An isolated sheet of Pt1 S1 Se3 Sn1 was studied in PBEsol, where its computed band gap Eg equals 0.75 eV.
Within PBE+D4, Al1 Ga1 In2 O4 (P3̄m1, no. 164) is found to have a computed E_gap (HOMO-LUMO) of 0.000 eV.
Within revPBE, Al4 Cu2 Ni1 Pt1 (Pmm2, no. 25) is found to have an average volume per atom of 13.5 A^3/atom.
Within PBE+D3(BJ), an isolated sheet of Bi1 I2 S2 Sb1 (Pmn2₁, no. 31) (2-layer) is found to have a valence band maximum below the vacuum level of 5.54 eV.
Within PBE, B1 In1 N1 Sb1 (R3m, no. 160) is found to have a D(E) averaged from about 0.4 eV below to about 0.4 eV above EF of 0.116 states/eV per atom.
Ba1 C1 P2 (R3̄m, no. 166) was studied in MACE-MPA-0 (machine-learned potential), where its average volume per atom equals 33.3 A^3/atom.
A N-for-O substitution (N_{O}) (next to 3 Mg and 1 Zn) in ordered Mg₀.₄Zn₀.₆O (Imm2, no. 44) (doped with 10% nitrogen) was studied in r²SCAN, where its length of lattice vector a equals 3.246 Å, its b-axis lattice constant equals 16.20 Å, its cell parameter along the c axis equals 4.557 Å, its average distance from the dopant site to its 4 nearest neighbors equals 2.029 Å and its lattice volume change on a per-atom basis equals 1.177 %.
ordered GeSe₀.₅Te₀.₅ (Cm, no. 8) was studied in WC (remark: doubtful), where its electron band mass equals 0.21 m_0.
Within PBEsol, γ-TiAl(110) surface (film thickness 12.0 Å) is found to have an E_surf of 1.81 J/m2.
A neutral Pb-on-Te antisite (Pb_{Te}) in Pb1 Sn1 Te2 (R3̄m, no. 166) (supercell size: 28 atoms, reference: pure elements) was studied in PBEsol, where its formation energy equals 1.74 eV.
The (001) surface of NaBiO2 (C2/c) (4.8 Å film) was studied in PBE, where its E_surf equals 0.26 J/m2.
Neutral interstitial Kr (Krᵢ) in C4 Ge1 Si3 Sn2 (Cm, no. 8) (supercell size: 30 atoms) was studied in AM05, where its D(E) averaged from about 0.4 eV below to about 0.4 eV above EF equals 0.122 states/eV per atom.
An isolated sheet of Cr1 Si1 Te3 was studied in rSCAN (remark: doubtful: the k-points may have missed a band edge, or a crossing of bands), where its electron affinity (EA) equals 4.42 eV.
Within HSE06, an isolated sheet of Bi2 In1 Sb1 Te6 (Pm, no. 6) (2-layer) is found to have a computed band gap Eg of 0.44 eV.
Experiment gives PbWO4 (I41/a) a band gap of 4.7 eV (thermoluminescence and photocurrent). Within HSE06@PBE, scheelite-type PbWO4 (I41/a) is found to have a computed minimum vertical band gap of 4.839 eV.
In the lab, O2 Zr1 (tetragonal, P42/nmc) shows a mean surface energy of 0.9 J/m² (nanostructure, surface enthalpy, nanocrystalline samples, area from XRD crystallite size, oxide melt solution calorimetry). Within r2SCAN+rVV10, O2 Zr1(100) surface (P4₂/nmc, no. 137) (film thickness 7.2 Å) (remark: doubtful: it includes the strain energy of another functional's geometry) is found to have an E_surf of 1.44 J/m2.
Within r²SCAN, V substituting for Ti (3-fold site) in Ti3AlC2 (P63/mmc) (1 in 24) is found to have a ΔE_sub of 0.43 eV.
Ca1 O3 Se1(110) surface (Pnma, no. 62) (film thickness 5.2 Å) was studied in PBE, where its computed minimum vertical band gap equals 4.651 eV.
Within PET-MAD-S 1.6 (machine-learned potential), Si5C7 (Cm) is found to have an average volume per atom of 10.6 A^3/atom.
Within AM05, Al1 Ga1 In2 N4(010) surface (Cm, no. 8) (film thickness 8.4 Å) is found to have a computed band gap Eg of 0.87 eV.
Within PBEsol, O8 Ti3 V1 (C222, no. 21) (remark: doubtful) is found to have a D(E) averaged from about 0.4 eV below to about 0.4 eV above EF of 0.283 states/eV per atom and an electron spin polarization in an energy window around EF of 85.08 %.
Within PBEsol, the (11-20) surface of InGaSb2 (P3m1) (4.5 Å film) is found to have a valence band maximum below the vacuum level of 5.07 eV.
Within PBE, baddeleyite-type TaNO(010) surface (film thickness 10.1 Å) is found to have an E_surf of 2.95 J/m2.
Within PBE, a Cd-for-Y substitution (Cd_{Y}) in La1 O3 Y1 (P3m1, no. 156) (sublattice concentration 1/6) (remark: doubtful: it includes the strain energy of another functional's geometry) is found to have a ΔE_sub of 7.91 eV.